Calculated properties

Calculations on Br4 In2 Se1 (I4/mmm, #139) with LAK yield a directionally averaged hole effective mass (harmonic mean) of 0.540 m_e.

Calculations on ordered ZnS0.6Te0.4 (Imm2, #44) with HSEsol yield a calculated bandgap energy of 1.63 eV.

With PET-OMat-S (machine-learned potential), we obtain for Nb4W (P-1) a maximum zone-centre vibrational frequency of the computational cell of 211.2 cm^-1.

Calculations on zinc-blende HgSe (F-43m) (-3% biaxial strain in the (111) plane, other dimensions held) with r2SCAN yield a calculated bandgap energy of 0.00 eV. When unstrained HgSe (F-43m) is measured, the band gap is 0.0 eV (zero-gap material).

Calculations on Al3 B1 N2 P2 (P-4m2, #115) with PET-OMAD-S+D3(BJ) (machine-learned potential) yield an incompressibility of 151 GPa.

Calculations on Bi2 Cd1 Si1 (I-42d, #122) (-1% uniaxial strain along [100]) with r2SCAN yield a cell volume per atom of 33.6 A^3/atom.

With PBEsol, we obtain for Nb1 Sn1 Y1 (P4/nmm, #129) a cell volume per atom of 23.2 A^3/atom.

With MACE-MPA-0 (machine-learned potential), we obtain for Ca1 O6 Os1 Ru1 (P312, #149) a formation energy from the elements of -1.63 eV per atom.

Calculations on CsMg2Cd2As3 (P4mm) with r2SCAN yield a lattice parameter a of 4.505 Å, a c of 10.84 Å, a theoretical density of 4.763 g cm⁻³ and a mean NN distance of 2.825 Å.

With PBEsol on HSE06 bands+SOC, we obtain for wurtzite ZnTe (P63mc) a direction-averaged μ_e at 300 K of 1190 cm2/V·s, an electron mobility (⊥ c, 300 K) of 1110 cm2/V·s, a μ_e,∥c (300 K) of 1351 cm2/V·s, a μ_e along the stress axis at 300 K of 1351 cm2/V·s, a mean electron mobility transverse to the applied stress at 300 K of 1110 cm2/V·s and a μ_p at 300 K (isotropic average) of 149.3 cm2/V·s. Experiment gives ZnTe (F-43m) an electron mobility of 340 cm²/(V s) (298 K), an electron mobility of 0.033 m²/(V s) (298 K) and a hole mobility of 0.01 m²/(V s) (300 K, p-type). Experiment gives ZnTe (sphalerite, F-43m) an electron mobility of 340 cm²/(V s) (298 K).

With HSE06, we obtain for Cs1 Na4 Rb3 Se2 Te2 (I4mm, #107) (remark: doubtful: it includes the strain energy of another functional's geometry) a mixing energy relative to Rb2Na2SeTe and Cs2Na2SeTe in the P4mm structure of 0.790 meV per atom.

Calculations on Ga1 Mg1 Pd2 (Cmcm, #63) with HSE06 yield a N(E) within ~0.2 eV of E_F of 0.316 states/eV per atom.

Calculations on Mo4 Nb2 Ta1 Ti1 (R-3m, #166) with PBEsol yield a formation energy from the elements of -0.13 eV per atom.

Calculations on Ge2 O8 Ta1 Y1 (I-4m2, #119) with r2SCAN yield a theoretical density of 6.336 g cm⁻³, a mean NN distance of 1.815 Å, a lattice parameter a of 6.770 Å, a c of 6.211 Å and a mean Y-site bond distance (CN = 8) of 2.307 Å.

Calculations on Nb2CSi (Pmn21) with PBEsol yield a min. optical phonon freq. at Γ (imag. as negative) of 130.5 cm^-1, an electron-phonon coupling constant λ of 0.385 and an electron mean free path (EMFP) at 300 K of 5.432 nm.

Calculations on Ni2 Ru3 (R-3m, #166) with PBEsol yield a calculated bandgap energy of 0.00 eV.